Compound & Symmetry & Case & Method & Calculated VBM–CBM gap [eV] & expt. \\
\hline
Li$_{16}$Nb$_{2}$N$_{8}$O & R-3 & - & mBJ & 4.47 & - \\
SRO (SrRuO$_{3}$) & Imma & - & DFT (LDA) & 0.00 & SrRuO3 (Pnma): band gap = 0 eV (a metal, no gap) \\
HfTiO4 & I-4m2 & +2% biaxial strain in the (001) plane, other dimensions held & hybrid DFT (HSE06) & 3.65 & HfTiO4 (orthorhombic, Pbcn): optical gap = 3.42 eV (film, annealed, indirect allowed transition, XPS Hf:Ti 0.38:0.62, optical absorption) \\
Mg$_{5}$ZnO$_{6}$ & Cmmm & under 4 GPa pressure & WC & 2.92 & - \\